Calculated properties

At the vdW-DF level, RbCdP (space group P6₃/mmc) (remark: without LO-TO splitting) shows a highest phonon wavenumber at q = 0 (without LO–TO splitting) of 238 cm⁻¹.

According to DFT (r2SCAN), white tin (tin) (remark: without LO-TO splitting) has a highest phonon wavenumber at q = 0 (without LO–TO splitting) of 126 cm⁻¹. In experiments on Sn (I41/amd), the highest zone-centre phonon is 125.1 cm⁻¹ (beta-Sn, body-centred tetragonal, 300 K, Raman scattering).

At the HSEsol level, AlTiZnGa (space group Pmmm) (remark: without LO-TO splitting) shows a highest phonon wavenumber at q = 0 (without LO–TO splitting) of 352 cm⁻¹.

According to DFT (PBEsol), In₂Ga₂NSb₃ (space group P3m1) (remark: without LO-TO splitting) has a highest phonon wavenumber at q = 0 (without LO–TO splitting) of 500 cm⁻¹.

At the DFT (PBEsol) level, In3PAsSb (space group P3m1) (remark: without LO-TO splitting) shows a highest phonon wavenumber at q = 0 (without LO–TO splitting) of 295 cm⁻¹.

According to DFT (r2SCAN), Mg2Hg2S3Se (space group R3m) (-2% biaxial strain in the (11-20) plane) (remark: without LO-TO splitting) has a highest phonon wavenumber at q = 0 (without LO–TO splitting) of 370 cm⁻¹.

According to rev-vdW-DF2, HfSn₂Se₆ (space group P3̄m1) (remark: without LO-TO splitting) has a highest phonon wavenumber at q = 0 (without LO–TO splitting) of 247 cm⁻¹.

According to EAM (force field), Ta₃W₅ (space group Cmmm) (remark: without LO-TO splitting) has a highest phonon wavenumber at q = 0 (without LO–TO splitting) of 211 cm⁻¹.

According to DFT (PBEsol), MgCuP (space group P-62m) (remark: without LO-TO splitting) has a highest phonon wavenumber at q = 0 (without LO–TO splitting) of 332 cm⁻¹.

At the PET-OMAD-S (machine-learned potential) level, Al5As2Sb3 (space group R-3m) (-3% biaxial strain in the (11-20) plane, other dimensions held) (remark: without LO-TO splitting) shows a highest phonon wavenumber at q = 0 (without LO–TO splitting) of 305 cm⁻¹.

At the MACE-MPA-0 (machine-learned potential) level, B20 nickel monosilicide (space group P2₁3) ((001) biaxial strain, ε∥ = -3%, ε⊥ = 0) (remark: without LO-TO splitting) shows a highest phonon wavenumber at q = 0 (without LO–TO splitting) of 428 cm⁻¹. As measured, NiSi (Pnma) has a highest zone-centre phonon of 398 cm⁻¹ (film, Raman scattering at room temperature).

According to DFT (PBEsol), Ba₃Al₂MoO₉ (space group P3̄m1) (pressure: 2 GPa) (remark: without LO-TO splitting) has a highest phonon wavenumber at q = 0 (without LO–TO splitting) of 750 cm⁻¹.

According to DFT (r2SCAN), AgCuZnSiSe4 (space group I-4) (remark: without LO-TO splitting) has a highest phonon wavenumber at q = 0 (without LO–TO splitting) of 383 cm⁻¹.

At the DFT (PBEsol) level, CsRb₂Au₃ (space group P4/mmm) (remark: without LO-TO splitting) shows a highest phonon wavenumber at q = 0 (without LO–TO splitting) of 95 cm⁻¹.

According to DFT (PBEsol), cubic perovskite MgTlF₃ (pressure: 4 GPa) (remark: without LO-TO splitting) has a highest phonon wavenumber at q = 0 (without LO–TO splitting) of 442 cm⁻¹.

According to DFT (PBEsol), CrB-type vanadium monoboride (space group Cmcm) (uniaxially strained by -2.4% along [010]) (remark: without LO-TO splitting) has a highest phonon wavenumber at q = 0 (without LO–TO splitting) of 800 cm⁻¹.

According to DFT (PBEsol), In₂Ga₂AlSb₅ (space group R3m) (remark: without LO-TO splitting) has a highest phonon wavenumber at q = 0 (without LO–TO splitting) of 311 cm⁻¹.

According to hybrid DFT (HSE06), full-Heusler CrCo₂Al (-1% (001) biaxial strain) (remark: without LO-TO splitting) has a highest phonon wavenumber at q = 0 (without LO–TO splitting) of 361 cm⁻¹.

At the MACE-MPA-0 (machine-learned potential) level, In₂Al₂SbAs₃ (space group P4̄m2) (uniaxially strained by -1.5% along [001]) (remark: without LO-TO splitting) shows a highest phonon wavenumber at q = 0 (without LO–TO splitting) of 318 cm⁻¹.

At the Stillinger-Weber (force field) level, Hg4CdSeTe4 (space group R3m) (+3.6% shear strain between [11-20] and [0001]) (remark: without LO-TO splitting) shows a highest phonon wavenumber at q = 0 (without LO–TO splitting) of 202 cm⁻¹.

At the rigid-ion Morse (force field) level, rutile germanium oxide (space group P4₂/mnm) (+1.5% shear deformation between [001] and [100]) (remark: without LO-TO splitting) shows a highest phonon wavenumber at q = 0 (without LO–TO splitting) of 975 cm⁻¹. When unstrained GeO2 (rutile, P42/mnm) is measured, the highest zone-centre phonon is 870 cm⁻¹ (single crystal, B2g, Raman).

According to DFT (r2SCAN), LaY₂In₃ (space group P4/mmm) (remark: without LO-TO splitting) has a highest phonon wavenumber at q = 0 (without LO–TO splitting) of 148 cm⁻¹.

According to DFT (r2SCAN), Na₅CuSbAs (space group R3m) (remark: without LO-TO splitting) has a highest phonon wavenumber at q = 0 (without LO–TO splitting) of 283 cm⁻¹.

According to DFT (r2SCAN), BaCu2As2 (space group P4/nmm) (+2.4% shear strain between [001] and [100]) (remark: without LO-TO splitting) has a highest phonon wavenumber at q = 0 (without LO–TO splitting) of 190 cm⁻¹.